Computed values

- AsBe2Na2Sb in P-6m2, hexagonal: LDA (VWN) conduction-band effective mass 0.45 m_e
- C7Ge5 in Cm, monoclinic, at 2 GPa: DFT (r2SCAN) density of electronic states g(E) within roughly 0.4 eV on either side of the Fermi level 0.139 states/eV per atom
- InGa2AlO6 in Cm: DFT-PBEsol shortest O nearest-neighbour distance 1.830 Å, distance from oxygen to the furthest atom in its first coordination sphere 2.187 Å
- AsLi2O6Ta in R3, rhombohedral: DFT-PBEsol (remark: doubtful: it includes the strain energy of another functional's geometry) formation energy -2.1 eV/atom
- MnFe3Pd4 in I4/mmm: DFT-PBE magnetization M 1.7 Bohr magnetons per atom
- Te8TiW in P422, tetragonal: optB88-vdW (remark: without LO-TO splitting) highest-frequency Γ mode without LO–TO splitting 215 cm^-1
- AlNbO4 in Pbcn, orthorhombic, +2.4% biaxial strain in the (001) plane: DFT (r2SCAN) hole effective mass (harmonic mean over directions) 1.494 m_e, E_strain 14.69 meV atom⁻¹, average of the two in-plane principal stresses (tension taken as positive) 9.458 GPa
- AgBiI4 in Imma, orthorhombic, +3% shear strain between [100] and [001]: DFT (r2SCAN) calculated electronic band gap 1.3 eV [measured: unstrained AgBiI4 (rudorffite, hexagonal setting, R-3m): band gap = 1.72 eV (powder, UV-vis diffuse reflectance)]
- Ge6Se5Te in Cm, monoclinic, +2.4% uniaxial strain along [001]: DFT-PBE calculated lowest direct band-gap energy E_dir 0.310 eV
- Cd2O7Re2 in Fd-3m, cubic: DFT (r2SCAN) density of electronic states g(E) within roughly 0.4 eV on either side of the Fermi level 0.259 states/eV per atom, spin polarization ratio near the Fermi energy 63.06 %, largest local magnetic moment (spin contribution) 1.633 μ_B
- monoclinic CoGe, +3% shear strain between [010] and [100]: DFT-PBE density of electronic states g(E) within roughly 0.2 eV on either side of the Fermi level 0.577 states/eV per atom, E_strain 3.675 meV atom⁻¹, shear stress component 2.925 GPa
- O6Pb2SnTi in R3m, rhombohedral: SCAN calculated lowest direct band-gap energy E_dir 2.944 eV
- ordered AlSe0.5S0.5, 2D sheet: DFT-PBEsol CBM depth below vacuum 4.1 eV
- CuLi2Sn in Fm-3m, cubic: DFT-PBE D_calc 5.157 g/cm^3, average nearest-neighbor distance 2.737 Å, unit-cell edge length a 6.322 Å, mean Cu-site bond distance (CN = 8) 2.737 Å
- InB2N3 in Cmc21, +1.5% biaxial strain in the (100) plane: DFT-PBE E_strain 7.770 meV atom⁻¹, average of the two in-plane principal stresses (tension taken as positive) 9.405 GPa
- Tl3AsSe2S in Cm, +0.8% uniaxial strain along [001]: DFT (LDA) E_strain 0.142 meV atom⁻¹, uniaxial normal stress (compression negative) 0.207 GPa
- tungstenite (S2W) in P63/mmc, hexagonal: GFN1-xTB (tight binding) (remark: doubtful: it relaxed to a cell whose proportions differ from the given one's by over 8%) polycrystalline shear modulus in the Voigt-Reuss-Hill approximation 36.81 GPa, Young's modulus (Voigt–Reuss–Hill average) 92.51 GPa, second-order elastic constant C11 204.9 GPa, second-order elastic constant C12 40.06 GPa, second-order elastic constant C13 15.27 GPa [measured: S2W (P63/mmc): Young's modulus = 302.4 GPa (monolayer)]
- Ca2SbSn in Amm2, orthorhombic, +0.8% biaxial strain in the (010) plane: MACE-MPA-0 (machine-learned potential) E_strain 0.861 meV atom⁻¹, average of the two in-plane principal stresses (tension taken as positive) 0.562 GPa
- BiP3Se2Te4 in Imm2, orthorhombic: PET-OMAD-S (machine-learned potential) V/N 24 A^3/atom
- ordered Hf0.25Zr0.75O2 in Pmm2, orthorhombic, +2% biaxial strain in the (001) plane: PET-MAD-S 1.6 (machine-learned potential) E_strain 15.66 meV atom⁻¹, average of the two in-plane principal stresses (tension taken as positive) 10.79 GPa
- Sb4SeTe5 in Cm, at 8 GPa: PBE+D3(BJ) distance from antimony to the furthest atom in its first coordination sphere 3.055 Å, relative change in volume ΔV/V_0 -14.63 %
- ordered Ge0.5Si0.5C in Amm2, orthorhombic: DFT (LDA) calculated electronic band gap 1.4 eV
- Mg3PbS2Se2 in Cmmm, orthorhombic: LDA (VWN) (remark: doubtful) conduction-band effective mass 0.31 m_e
- BiCu6Ga in P-6m2, hexagonal: LAK (remark: doubtful: it includes the strain energy of another functional's geometry) formation energy 0.2 eV/atom